DFT results

DFT (r2SCAN) run on BiTl3F6 (No. 14) finished: shear modulus = 7 GPa, Young's modulus = 20 GPa
DFT (r2SCAN) run on W2HfN4(1 1 0) surface (No. 58) finished: surface energy = 2.54 J/m2
a fit to the RPA's screening (on r2SCAN's bands) run on tetragonal TiPbO3 finished: inverse range of the screening = 1.38 Å⁻¹
DD-r2SCANH with spin-orbit coupling run on GaBeAsTe (No. 160) finished: theoretical band gap = 1.60 eV
DFT (r2SCAN) run on CrY2O5 (No. 62) finished: magnetic moment = 0.00 μB/atom
r2SCAN+rVV10 run on NbS3Cl (P2/m), no spin finished: formation energy = -0.98 eV/atom
GW (G0W0@r2SCAN) run on Sn6Ag3Ir5Ta2Zr6Ge2 (No. 217), start: r²SCAN finished: theoretical band gap = 1.04 eV
DFT-PBEsol run on LiMg4Cu4Ge4 (P-43m) finished: shear modulus = 41 GPa, Young's modulus = 106 GPa
r2SCAN+rVV10 run on OF2(1 2 1) surface (No. 44) finished: surface energy = 0.09 J/m2
DFT (r2SCAN) run on ZnCN2 (No. 166) finished: electronic permittivity = 4.49, lowest optical vibration at Γ = 175 cm⁻¹, highest vibration at Γ, with the longitudinal shift = 2247 cm⁻¹
DFT (r2SCAN) run on MnP-type NiSi (No. 62) finished: formation energy = -0.47 eV/atom [experiment: formation enthalpy -20.6 kcal/mol (298 K)]
Boltzmann equation in PET-MAD, on a structure that the potential relaxed and DFT didn't run on AgLiSiP2 (No. 24), temperature: 300 finished: share of the lattice thermal conductivity that is tunnelling between modes at 300 K by the Boltzmann equation in a learned potential = 12.00 %, share of the heat-carrying phonons' scattering that is by four-phonon collisions at 300 K by the Boltzmann equation in a learned potential = 16.0 %, free path beyond which half of the heat is carried at 300 K by the Boltzmann equation in a learned potential = 29.9 nm, lattice thermal conductivity along a at 300 K by the Boltzmann equation in a learned potential = 2.33 W/(m K), lattice thermal conductivity along b at 300 K by the Boltzmann equation in a learned potential = 1.66 W/(m K), lattice thermal conductivity along c at 300 K by the Boltzmann equation in a learned potential = 1.79 W/(m K)
DFT (r2SCAN) run on Nb2TiSrBa4O12 (No. 166) finished: volume = 14.9 Å³/atom
hybrid DFT (HSE06) run on NbLuO4 (No. 141) (remark: without LO-TO splitting) finished: highest zone-center phonon = 933 cm-1
DFT (r2SCAN) run on IrLaTe (No. 216) finished: density = 9.83 g/cm³, energy above competing phases = 346 meV/atom, cohesive energy = 5.40 eV/atom
DFT (r2SCAN) run on MgO (F-43m), temperature: 300 finished: lattice thermal conductivity along c at 300 K by the Boltzmann equation in r2SCAN = 126.69 W/(m K), ratio of the lattice thermal conductivity to the linear expansion at 300 K in r2SCAN = 23.77 MW/m [experiment: MgO (Fm-3m): thermal conductivity 60 W/(m K) (295 K)]
hybrid DFT (HSE06) run on AlScTeO6 (No. 163) finished: theoretical least direct gap = 5.40 eV, theoretical band gap with spin-orbit coupling = 5.30 eV
r2SCAN+rVV10 run on BiPb3In(2 0 1) surface (No. 8) finished: surface energy = 0.49 J/m2
r2SCAN+U run on Cs2KNi3O6 (P6/mmm) finished: shear modulus = 17 GPa, Young's modulus = 44 GPa
DFT (r2SCAN) run on Mo3Ir (Pm-3n), (211) surface finished: surface energy = 2.96 J/m2
r2SCAN+U run on V2Cu5O8 (No. 81) finished: bulk modulus = 83 GPa
DFT (r2SCAN) run on LaCrO3 (Pnma) finished: largest atomic moment = 2.33 μB, magnetisation = 0.00 T, lead of parallel spins over the best other order = -80 meV per magnetic atom [experiment: ordered moment 2.5 μB (orthorhombic perovskite, for Cr, neutron diffraction)]
DFT (r2SCAN) run on TiHf2C3 (No. 164) finished: resistivity at 300 K of a square wire 8 nm wide in r2SCAN = 45.2 μΩ cm
DFT (r2SCAN) run on Hf2CaN3 (No. 12) finished: least plasma energy over polarisations = 4.99 eV, ratio of the second-greatest to the greatest of the three principal plasma energies = 0.96, share of sunlight that a flat surface absorbs = 44 %, transmittance of daylight through a film 200 nm thick = 18 %, plasmonic quality −ε1/ε2 at 555 nm = 0.00, reflectance at 555 nm = 4 %